Benchmark for MnF3 (C2/c)

Cohesive energy
- experiment: 4.12 eV per atom (heats of formation)
- calculated, r2SCAN+rVV10: 4.4 eV/atom

Density
- experiment: 3.701 g/cm³ (monoclinic, VF3 type, powder, 291 K, X-ray diffraction)
- calculated, HSE06: 3.41 g/cm³
- calculated, r2SCAN+U+rVV10: 3.87 g/cm³
- calculated, HSE06+D3: 3.7 g/cm³
- calculated, r2SCAN+rVV10: 3.84 g/cm³
- calculated, r2SCAN+U: 3.67 g/cm³
- calculated, PBE+U: 3.34 g/cm³

Volume
- experiment: 12.55 Å³/atom (diffraction)
- calculated, r2SCAN+U+rVV10: 12.01 Å³/atom
- calculated, r2SCAN+U: 12.65 Å³/atom
- calculated, HSE06+D3: 12.55 Å³/atom
- calculated, PBE+U: 13.92 Å³/atom
- calculated, HSE06: 13.63 Å³/atom
- calculated, r2SCAN+rVV10: 12.09 Å³/atom